Computed values

chalcopyrite ZnSiP2 (space group I-42d) (at 10 GPa) was studied in MACE-MPA-0 (machine-learned potential), where its volume per atom equals 18 Å³/atom.
Within PET-OMat-S (machine-learned potential), cubic CdTe (uniaxial strain ∥ [001]: +1%) is found to have a volume per atom of 36 Å³/atom. As measured, unstrained CdTe (F-43m) has a volume of 34.01 Å³/atom (diffraction).
Within LDA, tetragonal BaCa<sub>3</sub>Se<sub>4</sub> (space group P4/mmm, #123) is found to have a volume per atom of 27 Å³/atom.
Within HISS, tetragonal TaAu<sub>4</sub> (space group I4/mmm, #139) is found to have a volume per atom of 17 Å³/atom.
orthorhombic TiIr (space group Pmma, #51) was studied in PBEsol, where its volume per atom equals 15 Å³/atom. Experimentally, TiIr (P4/mmm) has a volume of 15.21 Å³/atom (diffraction).
Cd3MnSe4 (space group R3m) was studied in PET-OMat-S (machine-learned potential) (remark: not the ground state), where its volume per atom equals 29 Å³/atom.
orthorhombic NiPt<sub>3</sub>Co<sub>4</sub> (space group C222, #21) was studied in PET-OMat-S (machine-learned potential), where its volume per atom equals 13 Å³/atom.
Cs2BaMg2S4 (space group C2/m) was studied in LDA, where its volume per atom equals 29 Å³/atom.
tetragonal ZrZnAl<sub>2</sub> (space group P4/mmm, #123) was studied in PET-MAD-S 1.6 (machine-learned potential), where its volume per atom equals 17 Å³/atom.
tetragonal LaZn<sub>2</sub>Al<sub>2</sub> (space group P4/mmm, #123) was studied in r2SCAN, where its volume per atom equals 20 Å³/atom. When LaZn2Al2 (I4/mmm) is measured, the volume is 20.29 Å³/atom (diffraction).
tetragonal Hf<sub>2</sub>Pt<sub>3</sub> (space group I4/mmm, #139) was studied in LDA, where its volume per atom equals 17 Å³/atom.
cubic NaRa<sub>2</sub>O<sub>6</sub>Br (space group Fm-3m, #225) was studied in HSE06, where its volume per atom equals 15 Å³/atom.
rhombohedral CrMo<sub>4</sub> (space group R-3m, #166) was studied in r2SCAN, where its volume per atom equals 15 Å³/atom.
Within PET-OMat-S (machine-learned potential), Co2PdPt5 (space group I4/mmm) is found to have a volume per atom of 15 Å³/atom.
Within SevenNet-l3i5 (machine-learned potential), Li2BaSrAs2 (space group P-3m1) is found to have a volume per atom of 26 Å³/atom.
Cd4PbS5 (space group I4/mmm) was studied in r2SCAN, where its volume per atom equals 22 Å³/atom.
Within HISS, tetragonal WRu<sub>2</sub>Ni (space group I4/mmm, #139) (remark: doubtful: it relaxed to a cell whose proportions differ from the given one's by over 8%) is found to have a volume per atom of 13 Å³/atom.
MgS (space group F-43m) was studied in MACE-MPA-0 (machine-learned potential), where its volume per atom equals 23 Å³/atom. When MgS (Fm-3m) is measured, the volume is 17.61 Å³/atom (diffraction).
Within r2SCAN, orthorhombic Ga<sub>2</sub>Al<sub>3</sub>P<sub>4</sub>As (space group Imm2, #44) (P = 4 GPa) is found to have a volume per atom of 20 Å³/atom.
Within PET-MAD-S 1.6 (machine-learned potential), NbPt2 (space group Immm) (-1.6% biaxial strain in the (001) plane) is found to have a volume per atom of 16 Å³/atom. Experimentally, unstrained NbPt2 (Immm) has a volume of 15.60 Å³/atom (diffraction).
Within LDA, BaPtSn3 (space group I4mm) is found to have a volume per atom of 26 Å³/atom.
Within PBEsol, Ta3W5 (space group Cmmm) is found to have a volume per atom of 16 Å³/atom.
cubic Ba<sub>3</sub>SrO<sub>4</sub> (space group Pm-3m, #221) was studied in rigid-ion Morse (force field), where its volume per atom equals 20 Å³/atom.
Within HSEsol, rhombohedral Ge<sub>5</sub>SSe<sub>3</sub>Te (space group R3m, #160) (ε<sub>biax</sub> = +1% in the (0001) plane) is found to have a volume per atom of 23 Å³/atom.
orthorhombic Ba<sub>2</sub>Au<sub>4</sub>ZnGaIn<sub>2</sub> (space group C222, #21) was studied in MACE-MPA-0 (machine-learned potential), where its volume per atom equals 26 Å³/atom.
Within rVV10, monoclinic HfZrSe<sub>2</sub>Te<sub>2</sub> (space group C2/m, #12) (ε<sub>biax</sub> = -2.4% in the (100) plane) is found to have a volume per atom of 28 Å³/atom.
Within PET-MAD-S 1.6 (machine-learned potential), Li2RaPbSe4 (space group I-42m) is found to have a volume per atom of 30 Å³/atom.
fcc Pd was studied in GFN1-xTB (tight binding), where its volume per atom equals 16 Å³/atom. Experimentally, it has a volume of 14.75 Å³/atom (diffraction).
Within r2SCAN, orthorhombic Pb<sub>5</sub>Se<sub>3</sub>Te<sub>2</sub> (space group Immm, #71) is found to have a volume per atom of 32 Å³/atom.
cubic TiNiSb (space group F-43m, #216) was studied in MS2, where its volume per atom equals 17 Å³/atom. In the lab, TiNiSb (F-43m) shows a volume of 16.92 Å³/atom (diffraction).
Within r2SCAN, tetragonal MgLaZn<sub>2</sub>In (space group I-4m2, #119) is found to have a volume per atom of 22 Å³/atom.
Within rMS-RPBEl, TiRhCuGa (space group F-43m) (+1.2% biaxial strain in the (111) plane) is found to have a volume per atom of 14 Å³/atom.